DFT results

CsCuAu2S2 (C2/m, no. 12) was studied in HSE06, where its computed band gap equals 0.79 eV.
Within HSE06, with the vacuum from r2SCAN+rVV10, a Zr2N2ClF(0001) slab (P-3m1, no. 164) is found to have an ionisation energy by HSE06 at the most stable face of 7.33 eV and an electron affinity by HSE06 of 4.34 eV.
CFI-framework SiO2 at 370 K and 4 bar (single-gas SF6 adsorption) was studied in VASP (PBE-TS), where its heat of adsorption equals 43.3 kJ/mol and its barrier through the crystal equals 1.33 RT.
Within PBE, CuZn2Te3 (Cmc21, no. 36) is found to have a formation energy of -0.29 eV per atom.
Within r²SCAN, a H_i center in ThOs2SiC (Cmcm, no. 63) is found to have a binding energy of one added H atom of -0.62 eV, a volume that one added H atom takes up of 2.6 Å³ and a change of the cell's net moment with one H atom added of 0.00 μB.
Within HSE06, Zn2BeTe3 (Imm2) is found to have a computed least direct gap of 2.78 eV, a density of 5.43 g/cm³ and an energy above competing phases of 15 meV/atom.
Within r²SCAN, LaCuSi (I41md, no. 109) is found to have a formation energy of -0.65 eV per atom.
Within HSE06, NaErCl4 (P2/c, no. 13) (remark: 4f levels left out) is found to have a computed band gap of 6.33 eV.
an IrBe(110) slab (Pm-3m, no. 221) was studied in r²SCAN, where its work function equals 5.18 eV.
Ca2PdPt (Fm-3m) was studied in PBE, where its magnetic moment equals 0.00 μB per atom.
Within r²SCAN, YbAgO2 (R-3m, no. 166) is found to have a computed band gap of 0.63 eV.
RhCu6Au (Cmmm, no. 65) was studied in r²SCAN, where its density equals 11.23 g/cm³, its energy above competing phases equals 20 meV/atom, its cohesive energy equals 4.03 eV/atom and its states at Fermi level equals 0.39 per eV per atom.
Within DD-r2SCANH with spin-orbit coupling, strontium yttrium oxide (Fd-3m, no. 227) is found to have a computed band gap of 6.60 eV. In experiments on SrY2O4 (Pnma), the band gap is 6.1 eV (vacuum-ultraviolet reflectance).
Within VASP (PBE), P incorporated in Ge(001) under Cl exposure with Δμ(Cl) = −0.05 eV is found to have a clearing potential of -0.716 eV, a mean surface stress of -0.123 N/m, a distance to a phase boundary of 0.60 eV and a segregation energy of -0.356 eV.
Within r2SCAN+rVV10, NaHoCl4 (P2/c, no. 13) is found to have a density of 3.48 g/cm³ and an energy above competing phases of 6 meV/atom.
Within RPBE harmonic vibrations, the Pt3Sn overlayer on Pt(111) (+1.8% strain, 160 °C) is found to have a M-CO stretch of atop CO of 486 cm⁻¹.
Within r²SCAN, monoclinic zinc tungstate is found to have a density of 7.91 g/cm³, an energy above competing phases of -54 meV/atom and a cohesive energy of 5.61 eV/atom. Measurements on it find a density of 7.872 g/cm³ (sanmartinite (wolframite type), 298 K, X-ray density, X-ray diffraction).
CaYSi4N7 (P63, no. 173) was studied in a calculation of Ce³⁺'s light (PBEsol ΔSCF and a learned potential's force constants), where its width of each of Ce³⁺'s two emission bands at 300 K equals 361 meV.
The (111) surface of BaRu2Ge2 (Fddd) was studied in PBE, where its work function equals 2.99 eV.
TiC/HfO2 (1.8 nm)/SiO2 (0.7 nm) gate stack with 3 vacancies in the oxygen plane, 4 vacancies in the contact plane and 1 O in the second plane was studied in our DFT code (LDA), where its threshold voltage equals 0.880 V, its log10 of the gate leakage equals -9.30 A/cm², its channel charge equals 0.000805 10¹²/cm², its effective work function equals 5.08 eV and its work of separation equals 9.76 J/m².
Within PBEsol, Rh2InGe (Pmmn, no. 59) is found to have a density of 9.66 g/cm³ and a states at Fermi level of 0.37 per eV per atom.
a boron phosphide(10-13) slab (P3m1, no. 156) was studied in r²SCAN (remark: may be polar), where its surface energy equals 2.41 J/m².
yttrium platinum antimonide (F-43m, no. 216) was studied in r2SCANh, where its computed band gap equals 0.93 eV. Measurements on it find a band gap of 0.16 eV (high-temperature resistivity).
ZrTeSe (P3m1, no. 156) was studied in optB86b-vdW, where its magnetic moment equals 0.00 μB per atom.
Within r²SCAN, Ruddlesden-Popper SrLa2Al2O7 is found to have a density of 6.10 g/cm³, an energy above competing phases of 5 meV/atom and a cohesive energy of 6.57 eV/atom.
InP on GaIn3As4 at −1.7% strain, cation first was studied in PBEsol, where its size of the barrier's strain equals 0.00997 %.
Within r²SCAN, the (100) surface of CaAu2Si2 (I4/mmm) is found to have a work function of 4.29 eV.
Tl2SrF4 (I4/mmm, no. 139) was studied in vdW-DF-cx, where its density equals 6.88 g/cm³ and its energy above competing phases equals 12 meV/atom.
Within r2SCAN+rVV10, Ca4Y6Pt7Si3 (Amm2, no. 38) is found to have a volume of 22.2 Å³ per atom.
PdPtCu (P-3m1, no. 164) was studied in r²SCAN, where its density equals 14.40 g/cm³, its energy above competing phases equals 31 meV/atom, its cohesive energy equals 4.66 eV/atom and its states at Fermi level equals 0.86 per eV per atom.
Within GW (G₀W₀@r2SCAN), RbNaCO3 (P63/mmc, no. 194) is found to have a computed band gap of 7.86 eV.
Within r2SCAN+rVV10, Sc4O4SeS (P-6m2) is found to have a magnetic moment of 0.00 μB per atom.